DFT results

With HSE06@PBE, we obtain for a neutral Se_Hg center in ordered Mg0.5Hg0.5Se (space group #156) (36-atom simulation cell) (remark: doubtful) a calculated widest gap in the density of states around E_F of 1.462 eV. With DFT-PBEsol, we obtain for Sc2ZrAs2S2 (space group #47) a near-Fermi-level density of states (DOS, window half-width ≈ 0.4 eV) of 0.356 states/eV per atom. Calculations on a neutral Ti_i center in TaTiSe4 (space group #187) (24-atom simulation cell) with PBE+D3(BJ) yield a near-Fermi-level density of states (DOS, window half-width ≈ 0.4 eV) of 0.605 states/eV per atom. Calculations on a neutral Li_i center in CuPt-ordered In0.5Al0.5P (space group #160) (28-atom simulation cell, with respect to the elemental phases) with SevenNet-0 (machine-learned potential) yield a formation enthalpy of -0.69 eV. Calculations on an isolated sheet of NbWSe4 (space group #8) (2-layer slab) with DFT (LDA) yield a near-Fermi-level density of states (DOS, window half-width ≈ 0.2 eV) of 0.555 states/eV per atom. Calculations on an isolated sheet of CuSnO2 (space group #99) (2-layer slab) with PBE+D3(BJ) (remark: doubtful) yield a near-Fermi-level density of states (DOS, window half-width ≈ 0.2 eV) of 0.327 states/eV per atom. Calculations on a neutral V_Cu center (3-fold site) in Cu2SnMoS6 (space group #146) (30-atom simulation cell, with respect to the elemental phases) with RPBE (remark: doubtful: it includes the strain energy of another functional's geometry) yield a formation enthalpy of 0.86 eV. Calculations on a neutral F interstitial in Ca2Ti2MnO8 (space group C2/m) (26-atom cell) with DFT-PBEsol yield a total spin moment m_s of the cell of 5 μ_B and a largest single-site spin moment (m_max) of 2.105 μ_B. With DFT (LDA), we obtain for W2MoSi5Ge (space group #5) an average volume per atom of 13.3 Å^3/atom. Calculations on a Zr5C2N3(100) slab (space group #12) (14.6-Å-thick slab) with DFT-PBE yield an electron work function of 2.61 eV. With DFT-PBEsol, we obtain for a MoNi(101) slab (space group #123) (6.4-Å-thick slab) a surface energy of 2.61 J/m2. Calculations on the (100) surface of SrAl4 (space group I4/mmm) (13.2 Å film) with DFT-r2SCAN yield a surface energy of 0.84 J/m2. With DFT-PBEsol, we obtain for the (010) surface of GaAlAs2 (space group Cm) (8.0 Å film) an ionization energy of 5.39 eV. Calculations on ScAlBr6 (space group #148) with DFT-PBE yield an average volume per atom of 28.1 Å^3/atom. With PET-MAD-S 1.6 (machine-learned potential), we obtain for AlGa2P2As (space group #44) a G_VRH of 45.50 GPa and a VRH-averaged elastic modulus E of 113.2 GPa. Calculations on AlBP2 (space group #115) with DFT-HSE06 (remark: doubtful: the pseudopotential, basis or grid may have caused an error) yield a calculated band gap of 1.53 eV. With EAM (force field), we obtain for a Ta3Mo2(010) slab (space group #69) (9.2-Å-thick slab) a surface energy of 2.05 J/m2. With SevenNet-l3i5 (machine-learned potential), we obtain for SrLiAl (space group P63/mmc) a G_VRH of 12.69 GPa, a VRH-averaged elastic modulus E of 32.05 GPa, a C11 of 48.79 GPa, a C12 of 20.00 GPa, a C13 of 11.91 GPa and a C33 of 28.21 GPa. Calculations on Sc2Al2SiO8 (space group #8) with SevenNet-0 (machine-learned potential) yield a highest zone-center phonon frequency of the computed cell of 861.6 cm-1. Calculations on zinc-blende AlAs (space group #216) with DFT-PBEsol yield an average volume per atom of 23.0 Å^3/atom. Experiment gives it a volume of 22.67 Å³/atom (diffraction). With DFT-r2SCAN, we obtain for a neutral As vacancy (site 3 of 5) in In5GaPAs5 (space group P3m1) (36-atom cell) an average nearest-neighbor outward relaxation at the defect site of -0.278 Å and a max. displacement of host atoms of 0.380 Å. With DFT-PBE, we obtain for a neutral V_N center (next to 4 Ga) in ordered Ga0.5Al0.5N (space group #156) (32-atom simulation cell) (remark: doubtful) a total spin moment m_s of the cell of 0.185 μ_B and a largest single-site spin moment (m_max) of 0.026 μ_B. Calculations on a (001)-cut slab of Ta3N5 (~10 Å thick, outermost Ta replaced by Nb) with DFT-PBE yield an ionization energy of 4.57 eV. Calculations on a delta-TiH2(110) slab (6.2-Å-thick slab) with BLYP (remark: doubtful: it includes the strain energy of another functional's geometry) yield a surface energy of 1.27 J/m2. With r²SCAN+rVV10, we obtain for a neutral V_Co center in 2H delafossite AgCoO2 (32-atom simulation cell) a total spin moment m_s of the cell of 3 μ_B and a largest single-site spin moment (m_max) of 0.625 μ_B. Calculations on MnNiTi2O6 (space group R3) with r²SCAN+rVV10 yield a calculated ε(lowest unoccupied) − ε(highest occupied) of 1.105 eV. With DFT-PBEsol, we obtain for the (110) surface of YInN2 (space group P4/mmm) (11.9 Å film) a mean distance to the closest neighbouring atom of 2.326 Å, an extent of the slab's atomic coordinates along the surface normal of 9.542 Å and a min. internuclear distance of 2.279 Å. With DFT-r2SCAN, we obtain for a neutral Rb vacancy in rock-salt RbBr (space group Fm-3m) (32-atom cell) an average nearest-neighbor outward relaxation at the defect site of 0.118 Å and a max. displacement of host atoms of 0.118 Å. Calculations on a Cl_S center in defect chalcopyrite ZnGa2S4 (space group #82) (on 1 of 20 sublattice sites) with MACE-MPA-0 (machine-learned potential) yield an energy of substitution of -0.17 eV. With DFT (LDA), we obtain for YScAl2N4 (space group Cmmm) (remark: doubtful: it includes the strain energy of another functional's geometry) an alloy formation enthalpy from the Cmmm parent compounds YSc3N4 and YAl3N4 of 166.3 meV per atom. With PBE+rVV10L, we obtain for HfTiV2O8 (space group P1) (remark: doubtful: it includes the strain energy of another functional's geometry) a formation enthalpy of -2.85 eV per atom. With DFT-PBE, we obtain for a neutral V_Ge center (site 5 of 6) in ordered Ge0.75Si0.25 (space group #156) (32-atom simulation cell) an average nearest-neighbor outward relaxation at the defect site of -0.211 Å and a max. displacement of host atoms of 0.327 Å.